| Formula | Space group | observed | Theory | Cell volume per atom [Å³/atom] |
|---|---|---|---|---|
| Cs3In10Sb7 | Cc | - | r2SCAN+rVV10 | 35.1 |
| B3BeIr | Pmn21 | - | r2SCAN | 8.3 |
| Ni3O4 | Fd-3m | - | r2SCAN | 9.5 |
| BaCuAuO4 | C2/m | - | r2SCAN | 16.6 |
| ordered Ge0.5Si0.5O2 | I-4 | - | r2SCAN0 | 15.3 |
| BaGaAlO4 | P63 | - | r2SCAN | 15.3 |
| delafossite AgO2Rh | R-3m | - | SCAN | 12.7 |
| BeAlAsTe | R3m | - | r2SCAN | 22.9 |
| CdGeRb2Te6Zn2 | C2/c | - | r2SCAN | 36.2 |
| anatase HfO2 | I41/amd | HfO2 (P21/c): volume = 11.53 Å³/atom (diffraction) | HSE06 | 14.0 |
| Ga12N14O2Zn5 | Pm | - | r2SCAN | 12.2 |
| F12Ga3K2Mg | Pn-3m | - | r2SCAN | 13.6 |